Calculated properties

Formula, Space group, experimental value, Method, Remark, Formation energy [eV per atom]
I1 Na1, I4_1/amd, I1 Na1 (Fm-3m): formation enthalpy -287.7 kJ/mol (compiled standard enthalpy), DFT (LDA), doubtful: it includes the strain energy of another functional's geometry, -1.4